## SrTi₂Nb₂O₆ (space group P4/mmm), neutral titanium vacancy defect (Vac_Ti), 44-atom supercell, elemental reference states
SCAN+rVV10 results
remark: doubtful: it includes the strain energy of another functional's geometry
defect formation energy: 5.1 eV

## Ag₂Au₃Sn (space group C2)
DFT-HSE06 results
remark: doubtful: it includes the strain energy of another functional's geometry
energy of formation: -0.1 eV per atom

## SrMgCu₁₀ (space group Pmmm)
PBEsol+D3(BJ) results
density of states within about 0.4 eV of the Fermi level: 0.338 states/eV per atom

## Mn₂CrCGe (space group I4/mcm)
DFT-PBEsol results
remark: doubtful
elastic Debye temperature: 581.5 K

## LaNiBi (space group F4̄3m)
DFT-PBEsol results
energy of formation: -0.7 eV per atom

## Nb₃C₂ (space group P4/mbm)
DFT-r2SCAN results
volume: 12 Å³ per atom

## Tl2PbZrS4 (space group C2/c), neutral Zr-on-Pb antisite, 32-atom cell, from the pure elements
optB88-vdW results
remark: doubtful: it includes the strain energy of another functional's geometry
defect formation energy: -1.1 eV

## CrPd₈ (space group I4/mmm)
MS-B86bl results
density of states within about 0.4 eV of the Fermi level: 1.248 states/eV per atom
spin polarisation near the Fermi level: 29.79 %
largest spin moment on one atom: 2.912 μB

## Co₂PdAu₆ (space group C2/m)
MACE-MPA-0 (machine-learned potential) results
shear modulus (Hill average): 32.39 GPa
Young's modulus (Hill average): 90.29 GPa
highest zone-centre vibration of the computed cell: 163.9 cm⁻¹
Poisson's ratio (Hill average): 0.394
longitudinal speed of sound in a polycrystal: 3.417 km/s
transverse speed of sound in a polycrystal: 1.432 km/s

## TiNb₂WC₂ (space group Pm), neutral tungsten vacancy defect (Vac_W) (site 2 of 2), 24 atoms per supercell
DFT-r2SCAN results
density of states within about 0.4 eV of the Fermi level: 0.554 states/eV per atom

## Ir₃Si, thin (101)-oriented layer, thickness ≈ 11 Å
DFT-PBEsol results
calculated band gap: 0.0 eV

## LaNbO₄ (space group P2₁), neutral lanthanum vacancy defect (Vac_La), 24 atoms per supercell
RS-DDH results
calculated widest gap near the Fermi level: 2.526 eV
calculated gap between filled and empty levels: 2.526 eV
net spin moment of the cell: 3 μB
largest spin moment on one atom: 0.682 μB
experimental value: undoped LaNbO4 (monoclinic fergusonite, C2/c): band gap 4.35 eV (powder, UV-vis diffuse reflectance)

## Ag2SiTe3 (space group Cmc21)
DFT-r2SCAN results
mean electron mass: 0.12 electron masses

## Ni₂Al₅(001) surface (space group C2/c), thickness t = 13.2 Å
PET-OMat-S (machine-learned potential) results
surface energy: 1.5 J/m²

## Co₃AgCu₂ (space group P3m1)
DFT-PBEsol results
remark: without LO-TO splitting
top optical phonon: 307 cm⁻¹

## TaSe2 (space group P-6m2), Sn substituting for Se (site 1 of 4), 1 in 32
r2SCAN+D3(BJ) results
remark: doubtful: the cells may differ in a second way, such as a distortion that only some of them made, so their differences needn't come from the stated change
density of states within about 0.4 eV of the Fermi level: 0.468 states/eV per atom

## Mn₃Ge (space group Pm3̄n)
DFT-r2SCAN results
remark: doubtful
longitudinal speed of sound in a polycrystal: 4.810 km/s
transverse speed of sound in a polycrystal: 2.744 km/s
elastic Debye temperature: 369.2 K

## Mg₂Zn₄SeS₄Te (space group Cm)
r2SCANh results
calculated band gap: 2.2 eV

## SrBeAsH (space group P4/nmm), neutral H vacancy, 32-atom cell, from the pure elements
DFT-r2SCAN results
defect formation energy: 1.6 eV

## LaPdIn₄(110) surface (space group Cmcm), thickness t = 13.2 Å
DFT-r2SCAN results
mean distance to the nearest neighbour: 2.848 Å
distance between the film's outermost nuclei: 12.50 Å
shortest distance between two atoms: 2.644 Å

## Ba2AuSn3 (space group Fmmm), Sb substituting for Sn (site 1 of 2), 1 in 12
WC results
remark: doubtful: it includes the strain energy of another functional's geometry
substitution energy: -0.1 eV

## Nb₆VPd(100) surface (space group I4/mmm), thickness t = 6.9 Å
SG4 results
density of states within about 0.2 eV of the Fermi level: 1.262 states/eV per atom

## Sr₂GeNAs(010) surface (space group P2₁/m), thickness t = 7.9 Å
DFT (LDA) results
electron affinity: 2.6 eV

## SrPdCuGe2 (space group I-4m2), (100) surface, 8.6 Å film
r2SCAN+SOC results
work function: 3.9 eV